crystal  symmetry  case  method  result  lab value
CsCl-type RuSi  Pm-3m  -  GGA-PBEsol  lattice parameter a 2.915 angstrom; ρ<sub>calc</sub> 8.663 g cm⁻³; average nearest-neighbor distance 2.524 angstrom; shortest nearest-neighbor distance 2.524 angstrom  a = 2.909 Å (CsCl type), density = 8.5 g/cm³ (β, B2)
ordered YSc<sub>0.5</sub>In<sub>0.5</sub>N<sub>2</sub>(1 0 0)  I-4m2  12.0 Å thick film  r²SCAN  ionization potential (IP) 3.75 eV  -
NaCrSe<sub>2</sub>  R-3m  -  GGA-PBE  largest local magnetic moment (spin contribution) 2.828 μ_B  ordered moment = 2.36 μB (for Cr, powder neutron diffraction)
Cu4Zn2ZrGeS8  Amm2, orthorhombic  -  GGA-PBE  cell volume per atom 19.9 Å3/atom  -
TiW<sub>6</sub>(1 1 0)  C2/m  4.3 Å thick film  SevenNet-l3i5 (machine-learned potential)  surface energy 4.15 J/m²  -
SnSi3CGe3  R3m  neutral Si-on-C antisite, 32-atom cell  optB88-vdW  electronic density of states near the Fermi level (within about 0.4 eV) 0.052 states/eV per atom  -
ScHfCo<sub>2</sub>  Fm-3m  -  GGA-PBE  lattice parameter a 6.287 angstrom; ρ<sub>calc</sub> 9.125 g cm⁻³; average nearest-neighbor distance 2.722 angstrom; shortest nearest-neighbor distance 2.722 angstrom  -
Ga2SeS  Pmn21  (100) surface, 9.3 Å film  PBE0@PBE  theoretical E<sub>g</sub> (direct) 2.970 eV  -
ordered Al<sub>2.5</sub>Ga<sub>0.5</sub>N<sub>2</sub>P  P31m  Pb<sub>Al</sub> (3-fold site), x_Pb = 20%  GGA-PBEsol  lattice parameter a 6.086 angstrom; c-axis length 5.512 angstrom; average nearest-neighbor distance at the 3-coordinate dopant site 2.540 angstrom; volumetric strain based on volume per atom 9.715 %  -
Na2Al2SiGe  P4mm  neutral Na vacancy (next to 4 Al, 1 Ge, 4 Na and 4 Si), 24-atom cell, from the pure elements  GGA-PBE  defect formation energy 0.84 eV  -
ordered Cd<sub>0.5</sub>Mg<sub>0.5</sub>Cl<sub>2</sub>  C2/m  free-standing 2D crystal, 2-layer slab  PBE0  theoretical E<sub>g</sub> (direct) 6.265 eV  -
Sr<sub>2</sub>CuO<sub>3</sub> (distrontium cuprate)  Immm  (0 1 0) slab, 8.0 Å thick film  PBE+D3(BJ)  theoretical E<sub>g</sub> (direct) 0.623 eV  bulk Sr2CuO3 (single-chain cuprate, Immm): band gap = 1.5 eV
Ta<sub>3</sub>CN<sub>2</sub>(0 1 0)  Amm2  18.5 Å thick film  GGA-PBE  electronic density of states near the Fermi level (within about 0.2 eV) 0.350 states/eV per atom  -
SnGeSeTe  P4mm  -  PET-OMat-S (machine-learned potential)  formation energy per atom -0.26 eV atom⁻¹  -
NbMnP(0 1 0)  Pnma  7.1 Å thick film  GGA-PBEsol  work function 4.43 eV  -
fluorite-type niobium dihydride  Fm-3m  -  DFT-LDA  electronic density of states near the Fermi level (within about 0.4 eV) 0.350 states/eV per atom  -